{"compound": "MgZn5O6", "space_group": "Cm", "system": "Cu-on-Zn substitution (site 1 of 5), 1 in 15", "method": "HSE06", "calculated widest gap near the Fermi level [eV]": 2.741, "calculated gap between filled and empty levels [eV]": 2.741, "net spin moment of the cell [μB]": 1, "largest spin moment on one atom [μB]": 0.769}
{"compound": "BaHgGeSe4", "space_group": "Ama2", "experimental value": "band gap = 2.49 eV (powder)", "method": "HSE06@PBE", "calculated widest gap near the Fermi level [eV]": 2.169, "calculated gap between filled and empty levels [eV]": 2.169}
{"compound": "Hf3Ge3N8", "space_group": "R3", "system": "S-on-N substitution (next to 3 Ge), 1 in 16", "method": "GGA-PBEsol", "calculated widest gap near the Fermi level [eV]": 1.287, "calculated gap between filled and empty levels [eV]": 0.000}
{"compound": "4H-ZnS", "system": "neutral missing S atom (site 2 of 2), 32-atom cell", "experimental value": "undoped ZnS (4H, P63mc): band gap = 3.85 eV", "method": "LDA", "calculated widest gap near the Fermi level [eV]": 1.550, "calculated gap between filled and empty levels [eV]": 1.550}
{"compound": "KLiTa2O6", "space_group": "R3", "system": "neutral Ta vacancy (site 1 of 2), 30-atom cell", "method": "r²SCAN", "calculated widest gap near the Fermi level [eV]": 1.409, "calculated gap between filled and empty levels [eV]": 1.409}
{"compound": "CsVBr3", "space_group": "P63/mmc", "system": "neutral missing Br atom, 30-atom cell", "method": "HSE06", "remark": "not the ground state", "calculated widest gap near the Fermi level [eV]": 2.337, "calculated gap between filled and empty levels [eV]": 2.337, "net spin moment of the cell [μB]": 19, "largest spin moment on one atom [μB]": 2.853}
{"compound": "Y2TaNbO8", "space_group": "C2", "system": "neutral missing Y atom (site 1 of 2), 24-atom cell", "method": "GGA-PBEsol", "remark": "doubtful: the cell isn't fully relaxed", "calculated widest gap near the Fermi level [eV]": 2.930, "calculated gap between filled and empty levels [eV]": 0.000}
{"compound": "Cs2PbO3", "space_group": "Cmcm", "system": "N-on-O substitution (3-fold site), 16.7% N", "method": "HSE06", "remark": "doubtful", "calculated widest gap near the Fermi level [eV]": 1.993}
{"compound": "Mg4ZnO5", "space_group": "R-3m", "system": "Li substituting for Mg (site 2 of 2), 1 in 16", "method": "GGA-PBE", "calculated widest gap near the Fermi level [eV]": 3.620, "calculated gap between filled and empty levels [eV]": 0.000}
{"compound": "ZrTi3O8", "space_group": "C222", "method": "GGA-PBE", "calculated widest gap near the Fermi level [eV]": 2.231, "calculated gap between filled and empty levels [eV]": 2.231}
{"compound": "HfVO4", "space_group": "P21", "method": "PBE0", "remark": "doubtful", "calculated widest gap near the Fermi level [eV]": 2.997}
{"compound": "ScInAl2N4", "space_group": "Pm", "system": "Ge-on-N substitution (next to 3 Al and 1 In), 1 in 16", "method": "GGA-PBE", "calculated widest gap near the Fermi level [eV]": 0.752, "calculated gap between filled and empty levels [eV]": 0.102}
{"compound": "SiGe", "space_group": "P3m1", "experimental value": "Si0.5Ge0.5 (alloy, amorphous): optical gap = 1.45 eV (film, hydrogenated a-Si,Ge:H, about 50 at.% Ge, glow discharge, Tauc plot)", "method": "HSE06", "calculated widest gap near the Fermi level [eV]": 1.175, "calculated gap between filled and empty levels [eV]": 1.175}
{"compound": "GaAl2P3", "space_group": "P3m1", "method": "GGA-PBE", "calculated widest gap near the Fermi level [eV]": 1.608, "calculated gap between filled and empty levels [eV]": 1.608}
{"compound": "CuBiSCl2", "space_group": "Cmcm", "system": "I-on-S substitution, 1 in 6", "experimental value": "undoped CuBiSCl2 (Cmcm): band gap = 1.44 eV (polycrystal, optical transmission)", "method": "PBEsol+D3(BJ)", "calculated widest gap near the Fermi level [eV]": 0.426, "calculated gap between filled and empty levels [eV]": 0.000}
{"compound": "GaAlO3", "space_group": "Cm", "system": "N-on-O substitution (next to 3 Ga), 8.33% N", "experimental value": "GaAlO3 (alloy, R-3c): band gap = 6.45 eV (film, XPS energy-loss onset)", "method": "HSE06@PBE", "remark": "doubtful", "calculated widest gap near the Fermi level [eV]": 2.862}